Q: What does revPBE give for Re$_{4}$Si$_{7}$ (Cm)?
A: The formation energy is -0.4 eV/atom.

Task: estimate the vdW-DF-cx result for iron monoaluminide (FeAl) (Pm$\bar{3}$m).
Answer: magnetic moment 0.3 μB/atom

Task: estimate the B3LYP result for triclinic cupric tungstate (remark: in its own antiferromagnetic order).
Answer: magnetic moment 0.0 μB/atom

Q: What does LDA give for rock-salt europous oxide?
A: The longitudinal speed of sound is 4.95 km/s, the transverse speed of sound is 2.87 km/s and the Debye temperature is 384 K.
In the lab, it shows a Debye temperature of 353 K.

Task: estimate the PBE result for alpha-Bi$_{2}$O$_{2}$(SeO$_{3}$).
Answer: formation energy -1.1 eV/atom
Experimentally, Bi2O2(SeO3) (Aem2) has a formation enthalpy of -959.49 kJ/mol (298.15 K, determinations scatter widely, none recommended, calorimetry).

Q: What does r2SCAN0 give for CoGa$_{3}$ (P4$_{2}$/mnm)?
A: The lattice constant a is 6.198 Å and the lattice constant c is 6.441 Å.
Experiment gives it a = 6.242, c = 6.441 Å (powder X-ray diffraction with Si internal standard).

Q: What does MS2 give for pyrite-type ruthenium oxide?
A: The spin moment of Ru is 0.32 μB.

Q: What does r²SCAN give for Pd$_{2}$Al (Pnma)?
A: The lattice constant a is 5.439 Å, the lattice constant b is 4.081 Å and the lattice constant c is 7.816 Å.

Q: What does revPBE+D3 give for zircon erbium vanadate (remark: 4f levels left out)?
A: The calculated least direct gap is 2.94 eV.

Q: What does r2SCAN0 give for GdB6 (Pm-3m)?
A: The bulk modulus is 186 GPa.
Experimentally, it has a bulk modulus of 190 GPa (single crystal, 298 K, X-ray compression).

Q: What does PBE give for CuSO4·5H2O (P-1)?
A: The calculated band gap is 1.0 eV.

Q: What does B3LYP give for Bi$_{3}$O$_{4}$Cl (C2/c)?
A: The formation energy is -1.3 eV/atom.

Q: What does SCAN give for skutterudite rhodium triantimonide?
A: The lattice constant a is 9.255 Å.
Experiment gives it a = 9.23 Å (CoAs3 type).

Task: estimate the RPBE result for Ca2ZnSi2O7 (P-421m).
Answer: calculated band gap 4.1 eV

Q: What does PBEsol with its own U and V give for spinel cadmium thiochromite (on the r2SCAN structure)?
A: The spin moment of Cr is 3.09 μB.
When it is measured, the ordered moment is 3 μB (normal cubic spinel, single crystal, for Cr, 2 K, SQUID magnetometry).

Task: estimate the PBEsol result for stibnite antimony(III) sulfide.
Answer: highest phonon at Γ with LO-TO splitting 325 cm⁻¹